First-principles data

r²SCAN predicts that Cs₂Cd₂SnTe₄ (C2/m, no. 12) has a minimum optical phonon frequency ω_min at the Γ point (imaginary modes negative) of 18.34 cm^-1, an average high-frequency dielectric constant of 7.043 and a polarization-averaged long-wavelength refractive index of 2.654.
GGA-PBEsol gives PbGe2Si7 (R3m) (remark: metallic, and in good metals electrons carry most of the heat; the lattice part leaves out scattering by electrons, so may be too high) a minimum optical phonon frequency ω_min at the Γ point (imaginary modes negative) of 36.32 cm^-1, a directionally averaged lattice thermal conductivity κ_L at 300 K of 10.60 W/(m·K), a κ_L perpendicular to c at 300 K of 14.95 W/(m·K) and a directionally averaged lattice thermal conductivity at 300 K without isotope scattering of 11.59 W/(m·K).
PET-OMat-S (machine-learned potential) predicts that TaCoPtZn (I4̄m2, no. 119) has a ΔE_f of -0.40 eV/atom.
PET-OMAD-S (machine-learned potential) gives wurtzite ZnS (P63mc) (-2.4% uniaxial strain along [11-20]) a directionally averaged lattice thermal conductivity κ_L at 300 K of 41.64 W/(m·K), a κ_L perpendicular to c at 300 K of 41.34 W/(m·K), a phonon thermal conductivity along the c-axis at 300 K of 42.25 W/(m·K) and a directionally averaged lattice thermal conductivity at 300 K without isotope scattering of 47.49 W/(m·K). In experiments on unstrained ZnS (phase not stated), the thermal conductivity is 27 W/(m K) (grade ZnS(m)) and the thermal conductivity is 0.26 W/(cm K) (300 K). In experiments on unstrained ZnS (wurtzite, P63mc), the thermal conductivity is 27 W/(m K) (in the basal plane).
r²SCAN predicts that Sr₂CdO₃ (Imm2, no. 44) has an incompressibility of 100 GPa.
SevenNet-0 (machine-learned potential) predicts that Ga₄BSb₅ (R3m, no. 160) has an incompressibility of 45 GPa.
rVV10 predicts that Ge₆SSeTe₄ (P3m1, no. 156) (under biaxial strain of -1% in the (0001) plane) (remark: without LO-TO splitting) has a highest Γ-point phonon frequency of 221 cm^-1.
HSE gives CsRbAu₂O₄ (Amm2, no. 38) a minimum optical phonon frequency ω_min at the Γ point (imaginary modes negative) of 46.38 cm^-1.
LDA gives MnO (F4̄3m, no. 216) a mean density of states in a window of roughly ±0.4 eV centred on E_F of 0.957 states/eV per atom, a spin polarization P close to the Fermi level of 33.73 % and a largest single-site spin moment (m_max) of 3.534 Bohr magnetons. As measured, MnO (Fm-3m) has an ordered moment of 4.61 μB (for Mn, at 2 K, by neutron diffraction, on a powder).
optPBE-vdW predicts that CaAuSi (P6̄m2, no. 187) has a ΔE_f of -0.67 eV/atom.
HSE06+BSE gives Lu2CN2O2 (P63/mmc) (remark: doubtful) a lowest direct exciton binding energy of 0.704 eV and an index of refraction n at a wavelength of 589 nm accounting for electron-hole attraction of 1.999.
GGA-PBEsol predicts that ordered Mg₀.₂₅Zn₀.₇₅O (P4̄m2, no. 115) has a volume of 11.8 Å³/atom.
GGA-PBEsol predicts that InAlAsBi (Pmmn) has a volume of 23.9 Å³/atom.
r²SCAN+D3(BJ) predicts that 1T-PtS2 (P-3m1) (at 6 GPa) has a volume of 16.3 Å³/atom. Measurements on PtS2 (P-3m1) at ambient pressure find a volume of 18.26 Å³/atom (diffraction).
HSE gives ordered Cd₀.₅Zn₀.₅Te (R3m, no. 160) a theoretical band-gap energy of 1.63 eV.
r²SCAN predicts that NbTiWSi6 (P2) has a ΔE_f of -0.46 eV/atom.